First-principles data

hexagonal xenon (P63/mmc), under 1.5 GPa | rVV10 | K_0: 15 GPa; vs observed: Xe (solid, Fm-3m) at ambient pressure: bulk modulus = 3.63 GPa (4 K, piston-cylinder compression)
orthorhombic Hf6Co4Cu5Au (Amm2), under 8 GPa | DFT-HSE06 | D(E) averaged from about 0.4 eV below to about 0.4 eV above E_F: 0.399 states/eV per atom
cubic Mn6PtAl (Pm-3) | MACE-MPA-0 (machine-learned potential) | enthalpy of formation: -0.13 eV atom⁻¹
SrO2 (C2/c) | DFT-r2SCAN | calculated E_g^dir: 3.850 eV
tetragonal Cs2CdTiO4 (I-4) | DFT (LDA) | electron effective mass: 0.57 m0
monoclinic Ti2W2CoPt3Si8 (C2/m), under 4 GPa | GAM | D(E) averaged from about 0.4 eV below to about 0.4 eV above E_F: 0.453 states/eV per atom
orthorhombic InAl3As4 (Fmmm) | DFT-PBEsol | cell volume per atom: 19.4 A^3/atom
Cs3NaNb4O12 (Im-3m) | SevenNet-0 (machine-learned potential) | enthalpy of formation: -2.27 eV atom⁻¹
monoclinic Co2Fe5Ni5 (C2/m) | SevenNet-0 (machine-learned potential) | enthalpy of formation: -0.05 eV atom⁻¹
CaMgAl4 (F-43m) | MACE-MPA-0 (machine-learned potential) | enthalpy of formation: -0.16 eV atom⁻¹
hexagonal Hg3S2Se (P63mc) | PET-OMat-S (machine-learned potential) | min. optical phonon freq. at Γ (imag. as negative): 16.93 cm-1
tetragonal Ni5Co2Sn (I4/mmm) | vdW-DF-cx | D(E) averaged from about 0.2 eV below to about 0.2 eV above E_F: 1.037 states/eV per atom | spin polarization near the Fermi level: -51.04 % | largest local spin magnetic moment μ_spin: 1.620 μB
hexagonal SrAuAs (P-6m2), +2.4% biaxial strain parallel to (0001), zero out-of-plane strain | DFT-r2SCAN | calculated electronic band gap: 0.00 eV
Gd2Ti2O7 (C2/m) | DFT-r2SCAN (remark: doubtful: it includes the strain energy of another functional's geometry) | enthalpy of formation: -3.59 eV atom⁻¹; vs observed: Gd2Ti2O7 (Fd-3m): formation enthalpy = -3823 kJ/mol (high-temperature oxide melt solution calorimetry)
AuIn2 (Pnma) | OFR2 | D(E) averaged from about 0.4 eV below to about 0.4 eV above E_F: 0.398 states/eV per atom
tetragonal carbon dioxide (P42/mnm), under 4 GPa | DFT (LDA) | calculated E_g^dir: 6.979 eV